Calculations on Ca4Bi2AsPO12 (Cm) with PBEsol yield a low-frequency dielectric constant of 12.4.
Calculations on SbPbF<sub>7</sub> (P-1) with r2SCAN yield a computed largest energy gap near the Fermi level of 4.611 eV and a computed energy gap between occupied and unoccupied states of 4.611 eV.
With PET-OMat-S (machine-learned potential), we obtain for an Al-for-Si substitution (site 1 of 3) in NbTi<sub>5</sub>Si<sub>6</sub> (Immm) (1/12 substitution) a ΔE<sub>sub</sub> of 0.23 eV.
Calculations on wurtzite ZnS (P63mc) with HSE06 yield a computed largest energy gap near the Fermi level of 3.455 eV and a computed energy gap between occupied and unoccupied states of 3.455 eV. Experiment gives it a band gap of 3.87 eV.
With HISS, we obtain for a (110)-oriented surface of Rb<sub>2</sub>ReBr<sub>6</sub> (Fm-3m) (11.1 Å thin film) (remark: not the ground state) a magnetic moment per atom of 0.33 μ_B/atom.
Calculations on perovskite CaNbO<sub>3</sub> with r2SCAN yield a computed band gap E<sub>g</sub> of 0.00 eV.
Calculations on rhombohedral bismuth(III) selenide (R-3m) with r2SCAN+D3(BJ)-ATM yield a computed largest energy gap near the Fermi level of 0.671 eV and a computed energy gap between occupied and unoccupied states of 0.671 eV. As measured, it has a band gap of 0.28 eV (tetradymite type).
With PET-OMAD-S (machine-learned potential), we obtain for a Zn-for-In substitution in TaRu<sub>2</sub>In (P4/mmm) (1/8 substitution) a ΔE<sub>sub</sub> of -0.18 eV.
With PET-OMat-S (machine-learned potential), we obtain for Zr<sub>4</sub>Nb<sub>4</sub>Bi<sub>3</sub>Sb (Amm2) a heat of formation of -0.25 eV per atom.
Calculations on a 2D sheet of PtNiS<sub>4</sub> (P2/m) (1L) with rev-vdW-DF2 yield a cleaving energy of 0.44 J/m^2.
With HSE12, we obtain for Al<sub>9</sub>NiPt<sub>5</sub> (R3) a density of states N(E) averaged over approximately E<sub>F</sub> ± 0.4 eV of 0.160 states/eV per atom and a formation energy referenced to the P-3m1 phases of Al<sub>3</sub>Ni<sub>2</sub> and Al<sub>3</sub>Pt<sub>2</sub> of 9.055 meV atom⁻¹.
Calculations on a (001)-oriented surface of bismuth fluoride (Cmcm) (10.9 Å thin film) with PBEsol yield a conduction band minimum below the vacuum level of 3.72 eV.